DFT results

Formula, Symmetry, System, experiment, Theory, Remark, Highest-frequency Γ mode without LO–TO splitting [cm⁻¹]
monoclinic zinc tin oxide ZnSnO3, C2/m, -, -, MACE-MPA-0 (machine-learned potential), without LO-TO splitting, 630
tetragonal Bi2 Cl1 O4 Y1, P4/mmm, "(110) biaxial strain, ε = +2.25%", -, PBEsol, without LO-TO splitting, 522
trigonal intermetallic PdAgCoIn, P3m1, -, -, PET-OMat-S (machine-learned potential), without LO-TO splitting, 216
orthorhombic intermetallic RuCuAl12, Amm2, pressurized to 2.5 GPa, -, PBEsol, without LO-TO splitting, 439
Na2NiO2, Immm, +2% uniaxial strain along [100], -, PET-MAD-S 1.6 (machine-learned potential), without LO-TO splitting, 614
Sn4ZnSe5, I4/mmm, -, -, PET-OMAD-S (machine-learned potential), without LO-TO splitting, 183
γ-CuI, F-43m, "(111) biaxial strain, ε = -0.75%", "unstrained CuI (F-43m): highest zone-centre phonon 133 cm⁻¹ (single crystal, 80 K, Raman)", PBEsol, without LO-TO splitting, 149
tetragonal intermetallic MoAl2, P4/mmm, "(001) biaxial strain, ε = -0.75%", -, PBE, without LO-TO splitting, 380